Calculated properties

Q: What does DFT-PBE give for rocksalt rubidium bromide?
A: The volume is 43.2 Å³/atom.
Measurements on it find a volume of 40.65 Å³/atom (diffraction).

Q: What does DFT-PBEsol give for orthorhombic Ru$_{15}$Au [Fmm2, No. 42]?
A: The lattice constant a is 8.556 Å, the lattice constant b is 10.81 Å and the lattice constant c is 9.361 Å.

Task: estimate the MACE-MPA-0 (machine-learned potential) result for trigonal MnFeNi [P3m1, No. 156].
Answer: shear modulus (Hill average) 73.94 GPa, Young's modulus (Hill average) 186.0 GPa, elastic constant C11 243.7 GPa, elastic constant C12 83.85 GPa, elastic constant C13 49.19 GPa and elastic constant C33 302.3 GPa
Experiment gives MnFeNi (alloy, Fm-3m) a shear modulus of 76.1 GPa (293 K).

Q: What does DFT-PBEsol give for the (11-20) surface of ilmenite CdSnO3 [R-3] (11.0 Å film)?
A: The electron affinity is 5.74 eV.

Q: What does DFT-PBEsol give for a neutral v$_{As}$ center (next to 2 Al and 2 Ga) in orthorhombic Ga$_{4}$AlAs$_{5}$ [Imm2, No. 44] (30-atom cell) (remark: doubtful)?
A: The net spin moment of the cell is 0.323 μB and the largest spin moment on one atom is 0.026 μB.

Task: estimate the DFT-PBEsol result for szomolnokite (H$_{2}$FeSO$_{5}$) [C2/c, No. 15] (remark: not the ground state).
Answer: lattice constant a 6.800 Å, lattice constant b 7.799 Å and lattice constant c 7.581 Å
In experiments on H2FeSO5 (C2/c), a = 7.04, b = 7.576, c = 7.745 Å (single crystal, 113 K, single-crystal XRD, on the paper's own axes).

Task: estimate the MACE-MPA-0 (machine-learned potential) result for monoclinic In$_{4}$PAs$_{2}$Sb [Pm, No. 6].
Answer: energy of formation -0.19 eV/atom

Q: What does PBEsol+D3(BJ) give for beta-silicon nitride [P6$_{3}$/m, No. 176]?
A: The computed widest gap near the Fermi level is 4.115 eV and the computed gap between filled and empty levels is 4.115 eV.
In the lab, Si3N4 (amorphous) shows a band gap of 5.0 eV (approximate value).

Task: estimate the PW91 result for B1 sodium fluoride.
Answer: volume 12.9 Å³/atom
In experiments on NaF (Fm-3m), the volume is 12.49 Å³/atom (341 K, diffraction).

Q: What does GFN1-xTB (tight binding) give for orthorhombic SnGe$_{2}$Si$_{21}$ [Cmm2, No. 35]?
A: The shear modulus (Hill average) is 31.99 GPa, the Young's modulus (Hill average) is 84.32 GPa, the highest zone-centre vibration of the computed cell is 467.6 cm⁻¹, the energy of mixing from GeSi7 and SnSi7 in the Cmm2 structure is -13.48 meV/atom, the Poisson's ratio (Hill average) is 0.318 and the Vickers hardness (empirical estimate) is 4.831 GPa.

Q: What does DFT-PBEsol give for the (11-20) surface of GaAl4P3As2 [R3m] (3.9 Å film)?
A: The surface energy is 0.72 J/m2.

Task: estimate the DFT-PBEsol result for the (110) facet of beta-tin [I4$_{1}$/amd, No. 141] (8.2 Å film).
Answer: surface energy 0.66 J/m2
Experimentally, Sn (I41/amd) has a mean surface energy of 0.68 J/m² (polycrystal).

Q: What does MACE-MPA-0 (machine-learned potential) give for a two-dimensional structure of rhombohedral ZnSnS$_{2}$ [R3m, No. 160] (1 layer) (remark: doubtful: it includes the strain energy of another functional's geometry)?
A: The energy of formation is -0.44 eV/atom.

Task: estimate the MS2 result for a neutral I$_{i}$ center in gamma-copper(I) iodide (32-atom cell, I-rich) (remark: doubtful: it includes the strain energy of another functional's geometry).
Answer: defect formation energy 2.04 eV

Task: estimate the WC result for trigonal Ru$_{2}$Ir [P-3m1, No. 164].
Answer: density of states within about 0.2 eV of the Fermi level 0.909 states/eV per atom and mean Fermi velocity 6.073 10⁵ m/s

Q: What does DFT-PBE give for hexagonal SiPb [P6$_{3}$mc, No. 186] (remark: doubtful)?
A: The density of states within about 0.2 eV of the Fermi level is 0.074 states/eV per atom.